When FeSn4 (P4/mmm) is calculated with r2SCAN meta-GGA, the calculated energy gap is 0.00 eV.

When AlMn$_{6}$Ta$_{5}$ (Immm, No. 71) is calculated with r2SCAN meta-GGA, the Drude plasma energy ħΩ_p is 2.72 eV, the root-mean-square Fermi velocity is 2.54 ×10⁵ m/s, the product of resistivity and mean free path is 19.8 ×10⁻¹⁶ Ω m², the minimum plasma energy ħω_p is 2.19 eV, the max. plasma freq. is 3.01 eV and the ρλ product along the best axis is 16.1 ×10⁻¹⁶ Ω m².

We ran r2SCAN+rVV10 on PRbSe$_{3}$ (P3$_{1}$21, No. 152) and found that its formation energy per atom is -0.65 eV per atom.

When C$_{9}$H$_{9}$NO$_{4}$ (P-1, No. 2) is calculated with HSE06 hybrid DFT, the calculated energy gap is 3.55 eV.

We ran r2SCAN meta-GGA on Co$_{2}$La (R3m, No. 160) and found that its log-log slope of magnetic moment versus volume is 2.04 and its hydrostatic bulk modulus is 75.1 GPa.

We ran r2SCAN meta-GGA on AgRh$_{5}$Y$_{6}$ (Immm, No. 71) and found that its mean atoms-in-molecules (AIM) basin volume for Y is 14.9 Å³, its mean atoms-in-molecules (AIM) basin volume for Rh is 26.4 Å³ and its mean atoms-in-molecules (AIM) basin volume for Ag is 24.7 Å³.

When zinc-blende MgSe (F-43m, No. 216) is calculated with r2SCAN+rVV10, the band-gap shift per unit pressure is 92.7 meV/GPa, the calculated change in band gap per unit volumetric strain is -4.71 eV, the calculated dE_g^dir/d ln V is -4.71 eV and the hydrostatic bulk modulus is 50.8 GPa. Experiment gives MgSe (Fm-3m) a bulk modulus of 62.8 GPa (powder, energy-dispersive X-ray diffraction under pressure).

We ran r2SCAN meta-GGA on NaCm(SeO4)2 (P-1) and found that its mean atoms-in-molecules (AIM) basin volume for Na is 9.2 Å³, its average Bader volume of Cm is 16.5 Å³, its mean atoms-in-molecules (AIM) basin volume for Se is 8.1 Å³ and its mean atoms-in-molecules (AIM) basin volume for O is 15.6 Å³.

We ran HSE06 hybrid DFT on CsF$_{2}$I (P6$_{3}$/mmc, No. 194) and found that its calculated direct gap E$_{g}$^dir is 3.93 eV, its calculated band-gap energy (incl. SOC) is 3.64 eV and its calculated direct band gap with SOC is 3.64 eV.

When Cs4P2S9 (C2/c) is calculated with r2SCAN+rVV10, the formation energy per atom is -0.97 eV per atom.

We ran r2SCAN meta-GGA on BGa$_{2}$La$_{2}$Ru$_{2}$ (C2/m, No. 12) and found that its 4s orbital population per Ga atom (occupied states) is 1.1, its Ga 4s-band center vs. E$_{F}$ (occupied states) is -6.45 eV, its 4p orbital population per Ga atom (occupied states) is 2.1, its Ga 4p-band center vs. E$_{F}$ (occupied states) is -2.14 eV, its 2p orbital population per B atom (occupied states) is 2.1 and its B 2p-band center vs. E$_{F}$ (occupied states) is -2.86 eV.

We ran r2SCAN+rVV10 on CsYbBr3 (Pm-3m) and found that its n-type DOS effective mass is 0.32 m₀, its effective density of states for electrons at T = 300 K is 4.5e+18 cm⁻³, its CB1–CB2 separation is 0.28 eV, its hole mass is 31 m₀, its DOS effective mass m*$_{DOS}$ (holes) is 35 m₀ and its N$_{V}$ (300 K) is 5.1e+21 cm⁻³.

We ran r2SCAN meta-GGA on Co$_{2}$LaY (Amm2, No. 38) and found that its 3d orbital population per Co atom (occupied states) is 7.8 and its Co 3d-band center vs. E$_{F}$ (occupied states) is -2.18 eV.

When B$_{2}$Ru$_{5}$Sc$_{2}$Zn (P4/mbm, No. 127) is calculated with r2SCAN meta-GGA, the absorption cross section per particle volume (C$_{abs}$/V) for a small sphere immersed in water, 400 to 700 nm is 15 μm²/μm³ and the absorption cross section per particle volume (C$_{abs}$/V) for a small sphere immersed in water, 700 to 1350 nm is 5.4 μm²/μm³.

We ran r2SCAN meta-GGA on Nd6N3S4Br (Pnma) and found that its V/N is 22.6 Å3/atom. As measured, Nd6N3S4Br (Pnma) has a volume of 22.10 Å³/atom (diffraction).

When AlSiY (Cmcm, No. 63) is calculated with r2SCAN meta-GGA, the principal EFG component V$_{zz}$ at the Y site is -0.21 ×10²¹ V/m², the electric field gradient asymmetry η at the yttrium nucleus is 0.08, the principal EFG component V$_{zz}$ at the Al site is -1.72 ×10²¹ V/m², the electric field gradient asymmetry η at the aluminum nucleus is 0.41, the Al quadrupolar coupling magnitude is 6.09 MHz and the maximum aluminum nuclear quadrupole resonance (NQR) frequency is 1.77 MHz.

We ran HSE06 hybrid DFT on Sr8ON4 (F-43m) and found that its calculated direct gap E$_{g}$^dir is 1.03 eV and its calculated band-gap energy (incl. SOC) is 0.85 eV.

When Ir$_{2}$W (Pnma, No. 62) is calculated with r2SCAN meta-GGA, the elastic stiffness constant C$_{44}$ is 204 GPa, the elastic stiffness constant C$_{55}$ is 202 GPa and the elastic stiffness constant C$_{66}$ is 214 GPa.

When CaO$_{6}$V$_{2}$ (C2/m, No. 12) is calculated with r2SCAN meta-GGA, the splitting of the top two valence bands is 0.04 eV.

We ran r2SCAN shifted to the HSE06 gap on ErNaO$_{2}$ (R-3m, No. 166) and found that its refractive index n (λ → ∞) is 1.80, its electronic contribution to the dielectric constant is 3.24, its optical constant n at 589 nm is 1.83, its birefringence Δn at long wavelengths is 0.088, its birefringence at 589 nm is 0.093 and its Abbe's number is 43.

When NbRh2Ir (P4/mmm) is calculated with r2SCAN meta-GGA, the ε$_{1}$ at 633 nm is 6.7 and the imaginary part of the dielectric constant at a wavelength of 633 nm is 49.

We ran r2SCAN+rVV10 on CeCsHgS$_{3}$ (Cmcm, No. 63) and found that its nearest-neighbour bond length d(Hg–S) is 2.47 Å, its nearest-neighbour bond length d(Ce–S) is 2.87 Å and its nearest-neighbour bond length d(Cs–S) is 3.49 Å.

We ran HSE06 hybrid DFT on Ba$_{5}$Nb$_{3}$O$_{15}$Sr$_{2}$ (I4, No. 79) and found that its calculated energy gap is 0.13 eV.

We ran r2SCAN meta-GGA on PtSnSe (Pca21) and found that its mean atoms-in-molecules (AIM) basin volume for Pt is 21.9 Å³, its mean atoms-in-molecules (AIM) basin volume for Sn is 19.0 Å³ and its mean atoms-in-molecules (AIM) basin volume for Se is 22.1 Å³.

When AgInTeS (I212121) is calculated with r2SCAN+rVV10, the electron effective mass along a is 0.10 m₀, the electron effective mass along c is 0.11 m₀ and the electron m* (∥ b) is 0.13 m₀.

We ran r2SCAN+rVV10 on C$_{20}$H$_{12}$N$_{4}$S$_{2}$Se$_{2}$ (P2$_{1}$/c, No. 14) and found that its 4p orbital population per Se atom (occupied states) is 3.2, its occupied Se 4p band center relative to the valence band maximum is -4.23 eV, its 3p orbital population per S atom (occupied states) is 3.8 and its occupied S 3p band center relative to the valence band maximum is -3.95 eV.

We ran HSE06 hybrid DFT on Cl$_{6}$KRbRh (P312, No. 149) and found that its maximum absolute local magnetic moment on Rh (atomic-sphere integration) is 0.67 μB.

We ran r2SCAN meta-GGA on Ca$_{4}$H$_{6}$O (P4$_{2}$/nmc, No. 137) and found that its n-type DOS effective mass is 1.6 m₀, its effective density of states for electrons at T = 300 K is 5e+19 cm⁻³, its CB1–CB2 separation is 0.14 eV, its hole mass is 3.7 m₀, its DOS effective mass m*$_{DOS}$ (holes) is 9.6 m₀ and its N$_{V}$ (300 K) is 7.5e+20 cm⁻³.

We ran r2SCAN meta-GGA on AgAuHfZn (F-43m, No. 216) and found that its ε$_{1}$ at 633 nm is -5.0 and its imaginary part of the dielectric constant at a wavelength of 633 nm is 12.

We ran r2SCAN meta-GGA on Bi$_{2}$Pd$_{8}$Zr (P-1, No. 2) and found that its formation energy per atom is -0.39 eV per atom.

When Cs3ZnCl5 (I4/mcm) is calculated with r2SCAN+rVV10, the principal EFG component V$_{zz}$ at the Zn site is -0.35 ×10²¹ V/m², the electric field gradient asymmetry η at the zinc nucleus is 0.00, the Zn quadrupolar coupling magnitude is 1.03 MHz and the maximum zinc nuclear quadrupole resonance (NQR) frequency is 0.308 MHz.

When Eu2IBr3 (P63mc) is calculated with r2SCAN+rVV10, the occupied Br 4p band center relative to the valence band maximum is -4.66 eV.